First-principles data

According to DFT (PBEsol), neutral Cd on the Sn site in CdSnF6 in No. 148 (under +1.2% of biaxial strain in the (0001) plane, 32-atom cell) has a max. atomic spin moment ms of 0.285 μ_B.
According to DFT-LDA, BaFe2S4 in No. 173 has a max. atomic spin moment ms of 2.548 μ_B.
At the vdW-DF2 level, a 2D slab of ordered CrI0.5Br2.5 shows a max. atomic spin moment ms of 2.877 μ_B.
At the r²SCANh level, Li2VO3 in Cc shows a max. atomic spin moment ms of 0.834 μ_B.
According to DFT (PBEsol), the (11-20) surface of MgFeO2 in R-3m (5.9 Å film) has a max. atomic spin moment ms of 3.525 μ_B.
At the r2SCAN meta-GGA level, the (110) face of VNbO4 in No. 109 (7.0 Å film) shows a max. atomic spin moment ms of 1.469 μ_B.
At the DFT-LDA level, Tm2CdS4 thiospinel shows a max. atomic spin moment ms of 1.595 μ_B.
According to DFT-LDA, LiSr2CoN2 in No. 136 has a max. atomic spin moment ms of 1.467 μ_B.
According to DFT (PBEsol), Na3MnCAsO7 in No. 11 has a max. atomic spin moment ms of 4.347 μ_B.
According to PBE+D3(BJ), a substitutional In impurity at the Sn site (site 1 of 2) in ordered Mg0.5Zn0.5Sn2O5 in No. 38 (1 in 12) has a max. atomic spin moment ms of 0.144 μ_B.
At the DFT (PBE) level, WTi3O8 in No. 65 shows a max. atomic spin moment ms of 0.137 μ_B.
According to DFT (PBEsol), the (001) surface of epsilon-FeSi in P213 (8.8 Å film) has a max. atomic spin moment ms of 1.556 μ_B.
At the DFT (PBE) level, O substituting for As in a sheet of BAs (1 in 16) shows a max. atomic spin moment ms of 0.185 μ_B.
At the DFT (PBEsol) level, the (11-20) surface of GdLaO3 in P3m1 (3.8 Å film) shows a max. atomic spin moment ms of 6.768 μ_B.
At the DFT (PBEsol) level, the (11-20) face of CdMnTe2 in No. 164 (8.3 Å film) shows a max. atomic spin moment ms of 4.133 μ_B.
At the vdW-DF2 level, VGaO3 in No. 148 shows a max. atomic spin moment ms of 1.781 μ_B.
According to HSE06 hybrid DFT, MoTa3O8 in No. 8 has a max. atomic spin moment ms of 1.258 μ_B.
According to DFT (PBEsol), a substitutional C impurity at the N site in willemite-II Si3N4 (1 in 16) has a max. atomic spin moment ms of 0.337 μ_B.
At the DFT (PBEsol) level, NiWO4 in No. 13 (remark: not the ground state) shows a max. atomic spin moment ms of 1.499 μ_B. As measured, it has an ordered moment of 2.25 μB (single crystal, for Ni, single-crystal neutron diffraction).
According to DFT (PBEsol), Li3CaMnN3 in No. 148 has a max. atomic spin moment ms of 1.499 μ_B.
According to LAK, NiO in R-3m has a max. atomic spin moment ms of 1.583 μ_B. Measurements on it find an ordered moment of 1.8 μB (NaCl type, rhombohedrally distorted, for Ni).
According to LAK, a neutral Se monovacancy (next to 3 Cr) in MoCrS2Se2 in No. 156 (24-atom cell) has a max. atomic spin moment ms of 2.877 μ_B.
According to LDA+U, the (101) face of FeO in No. 131 (4.9 Å film) (remark: not the ground state) has a max. atomic spin moment ms of 3.718 μ_B.
At the r2SCAN meta-GGA level, huntite-type YFe3B4O12 in No. 155 (remark: not the ground state) shows a max. atomic spin moment ms of 4.198 μ_B.
At the r2SCAN meta-GGA level, Na4MnNiCl8 in P2/m shows a max. atomic spin moment ms of 4.441 μ_B.
At the PBEsol+U level, thortveitite-type Mn2P2O7 in C2/m (remark: not the ground state) shows a max. atomic spin moment ms of 4.663 μ_B.
At the HSE06 hybrid DFT level, the (001) surface of MnWO4 in P2/c (7.5 Å film) shows a max. atomic spin moment ms of 4.544 μ_B.
According to DFT (PBEsol), Mn2HfTiO6 in R3 has a max. atomic spin moment ms of 4.509 μ_B.
According to LDA+U, a 2D slab of CrSBr in No. 59 (1 layer) has a max. atomic spin moment ms of 2.983 μ_B.
At the DFT (PBEsol) level, Cr3FeO6 in No. 146 shows a max. atomic spin moment ms of 3.540 μ_B.
At the PBE+rVV10L+U level, a substitutional Fe impurity at the Al site (site 2 of 4) in ordered AlSe0.75S0.25 in No. 156 (1 in 16) shows a max. atomic spin moment ms of 3.682 μ_B.
According to PBE+D3(BJ), a 2D slab of CrI3 in No. 151 (1 layer) has a max. atomic spin moment ms of 2.927 μ_B.